Simulation summary

We ran DFT (PBEsol) on a neutral missing tellurium atom (next to 3 In and 3 Sb) in a sheet of InSbTe3 (20-atom cell) (remark: doubtful) and found that its workfunction is 4.44 eV.

We ran DFT (PBEsol) on selenium-site chlorine (6-fold site) in a sheet of Bi2Se3 (under +1% of biaxial strain in its plane, 16.7% Cl) and found that its workfunction is 4.46 eV.

When Te (P3121) is measured, the work function is 4.95 eV. We ran DFT (r2SCAN) on trigonal Te(0001) (space group P3221) (15.9 Å film) and found that its workfunction is 4.52 eV.

We ran DFT (PBEsol) on rhombohedral NiTiSi4(11-20) (space group R-3m) (3.6 Å film) and found that its workfunction is 4.32 eV.

We ran DFT (PBE) on a two-dimensional (2D) nanosheet of rhombohedral GeBiSbTe4 (space group R3m) (2 layers) (remark: doubtful) and found that its workfunction is 5.23 eV.

We ran rev-vdW-DF2 on AlB2-type LuB2(11-20) (8.0 Å film) and found that its workfunction is 3.66 eV.

We ran DFT (PBE) on orthorhombic PdPtGeSi(100) (space group Pmn21) (3.6 Å film) and found that its workfunction is 4.74 eV.

When orthorhombic Al6Co(010) (space group Immm) (9.4 Å film) is calculated with DFT (PBE), the workfunction is 4.38 eV.

Measurements on TaS2 (P63/mmc) find a work function of 5.6 eV. When a two-dimensional (2D) nanosheet of 2H-TaS2 (4 layers) is calculated with DFT (r2SCAN), the workfunction is 6.07 eV.

When tetragonal Hg2Mg(100) (space group I4/mmm) (3.9 Å film) is calculated with DFT (PBEsol), the workfunction is 3.91 eV.

When a thin (0001)-oriented layer of Pd2Rh (about 14 Å thick ({111} on the underlying cubic axes), with Ni for the outermost Pd) is calculated with DFT (PBE), the workfunction is 4.62 eV.

In experiments on WO2 (P21/c), the work function is 4.95 eV. When the (100) surface of rutile WO2 (space group P42/mnm) (5.0 Å film) is calculated with DFT (PBEsol), the workfunction is 6.27 eV.

We ran DFT (PBEsol) on cubic Ti2Ni(111) (space group Fm-3m) (16.7 Å film) and found that its workfunction is 3.02 eV.

When tetragonal Fe2SrAs2(101) (space group I4/mmm) (11.3 Å film) is calculated with DFT (PBE) (remark: doubtful), the workfunction is 4.32 eV.

Measurements on Ti (P63/mmc) find a work function of 4.33 eV. When the (001) surface of Ti (space group Fm-3m) (6.1 Å film) is calculated with DFT (PBEsol), the workfunction is 4.07 eV.

We ran DFT (PBEsol) on the (100) surface of FeTeSe (space group Pmn21) (9.4 Å film) (remark: doubtful) and found that its workfunction is 4.92 eV.

We ran AM05 on monoclinic NiCoSi2(100) (space group P21) (13.2 Å film) and found that its workfunction is 4.83 eV.

As measured, MoTe2 (1T' (monoclinic), P21/m) has a work function of 4.5 eV (film, UPS). When a sheet of MoTe2 (space group P21/m) (2 layers) is calculated with DFT-LDA, the workfunction is 4.69 eV.

We ran LDA+U on orthorhombic FeTeS(100) (space group Pmn21) (5.4 Å film) (remark: doubtful) and found that its workfunction is 5.24 eV.

We ran PW91 on tetragonal NiCoSi4(101) (space group P4/mmm) (9.3 Å film) and found that its workfunction is 5.07 eV.

We ran DFT (PBEsol) on a neutral Sn-on-S antisite in a sheet of HfSnS2Se2 (36-atom cell) (remark: doubtful) and found that its workfunction is 5.39 eV.

When cubic NiCo(001) (space group Fd-3m) (6.9 Å film) is calculated with rev-vdW-DF2, the workfunction is 5.01 eV.

Experimentally, ZrSi2 (Cmcm) has a work function of 3.95 eV. When C49 ZrSi2(001) (7.4 Å film) is calculated with DFT (r2SCAN), the workfunction is 4.36 eV.

When Rh (Fm-3m) is measured, the work function is 4.98 eV (thermionic). We ran r2SCAN+rVV10 on the (311) surface of Rh (space group Fm-3m) (11.4 Å film) and found that its workfunction is 4.91 eV.